{"compound": "Ru2NiPt8Au", "space_group": "Pmm2", "system": "superlattice period 2 + 2", "method": "r²SCAN", "magnetic moment per atom [μB per atom]": 0.6}
{"compound": "MoNi3Cu4", "space_group": "P-4m2", "method": "AM05", "magnetic moment per atom [μB per atom]": 0.1}
{"compound": "Fe3Ge", "space_group": "Pm-3n", "expt.": "Fe3Ge (ε (hexagonal), P63/mmc): saturation moment per atom = 1.65 μB", "method": "HSE", "magnetic moment per atom [μB per atom]": 2.1}
{"compound": "FeCoSi", "space_group": "Pnma", "method": "HSE", "remark": "doubtful: it relaxed to a cell whose proportions differ from the given one's by over 8%", "magnetic moment per atom [μB per atom]": 1.1}
{"compound": "CrSCl", "system": "free-standing 2D crystal, bilayer, one layer rotated by 180°, Cl directly above Cr", "method": "LAK", "magnetic moment per atom [μB per atom]": 1.0}
{"compound": "quaternary Heusler MnFeCoGa", "space_group": "F-43m", "system": "1 + 1 superlattice", "expt.": "MnFeCoGa (F-43m): saturation moment per atom = 0.8 μB (5 K, SQUID magnetometry)", "method": "MS-PBEl", "remark": "doubtful", "magnetic moment per atom [μB per atom]": 0.8}
{"compound": "CsNiS2", "space_group": "R-3m", "method": "HSE", "magnetic moment per atom [μB per atom]": 0.2}
{"compound": "WFe3", "space_group": "Cmcm", "method": "TM", "magnetic moment per atom [μB per atom]": 1.4}